formula & symmetry & case & functional & remark & highest zone-center phonon [cm-1] & experiment \\
\hline
HgZn$_{2}$Sn$_{3}$P$_{6}$ (mercury zinc tin phosphide) & P$\bar{4}$m2 & - & PET-MAD-S 1.6 (machine-learned potential) & without LO-TO splitting & 348 & - \\
Mg4 O8 Si1 Sn1 & P2/m & - & MACE-MPA-0 (machine-learned potential) & without LO-TO splitting & 772 & - \\
ordered CdS$_{0.5}$Se$_{0.5}$ & P$\bar{4}$m2 & - & PBEsol & without LO-TO splitting & 252 & - \\
KTlI$_{2}$ (potassium thallium iodide) & P$\bar{3}$m1 & - & r2SCAN & without LO-TO splitting & 115 & - \\
BaPbHf$_{2}$O$_{6}$ (barium lead hafnium oxide) & Pmm2 & under uniaxial strain of +2.4% in the [001] direction, other dimensions fixed & PBEsol & without LO-TO splitting & 730 & - \\
B1 Ga1 P2 & R3m & biaxial ε$_{∥}$ = -1.5%, (0001) plane & PET-OMat-S+D3(BJ) (machine-learned potential) & without LO-TO splitting & 725 & - \\
BaCdBiF (barium cadmium bismuth fluoride) & P4/nmm & -1% uniaxial strain parallel to [001] & r2SCAN & without LO-TO splitting & 214 & - \\
hexagonal WSi$_{2}$ & P6$_{2}$22 & biaxial ε$_{∥}$ = +1.6%, (0001) plane & SevenNet-l3i5 (machine-learned potential) & without LO-TO splitting & 352 & WSi2 (I4/mmm): highest zone-centre phonon = 450 cm⁻¹ (film, Raman scattering) \\